compound & space group & case & method & remark & result & measured \\
\hline
TiSSe & - & two-dimensional structure & LDA & - & electron work function 5.68 eV & - \\
TiNbCN & P3m1 & - & PET-OMAD-S (machine-learned potential) & - & Voigt–Reuss–Hill shear modulus 134.7 GPa; polycrystalline Young's modulus (Hill) 345.2 GPa; elastic modulus C11 492.2 GPa; elastic modulus C12 173.1 GPa; elastic modulus C13 124.1 GPa; elastic modulus C33 539.8 GPa & TiNbCN (alloy, Fm-3m): Young's modulus = 460 GPa (sound velocity) \\
orthorhombic Pt2GeSi & Pmn21, orthorhombic & - & MACE-MPA-0 (machine-learned potential) & - & ΔEf -0.59 eV per atom & - \\
TaS2 & - & two-dimensional structure, bilayer, parallel stacking, S over Ta & PBEsol & - & electron work function 6.05 eV & - \\
Cd3HgS2Te2 & P3m1 & - & Stillinger-Weber (force field) & - & volume per atom 29.1 Å³ per atom & - \\
InGaS2 & - & two-dimensional structure, 2L, parallel orientation, S eclipsing S & HSE06@PBE & doubtful & valence band maximum below the vacuum level 6.93 eV & - \\
Mg2Si & Fm-3m & - & r2SCAN & - & mass per unit volume 2.011 g/cc; mean nearest-neighbor separation 2.740 Å; cell length a 6.328 Å; average distance from Si to its 8 nearest neighbors 2.740 Å & density = 1.95 g/cm³, a = 6.39 Å (fluorite, X-ray powder diffraction) \\
trigonal SnGeSe4 & P-3m1, trigonal & 2:2 superlattice & PBE+D3(BJ) & - & average DOS within approximately ±0.4 eV of the Fermi level 0.248 states/eV per atom & - \\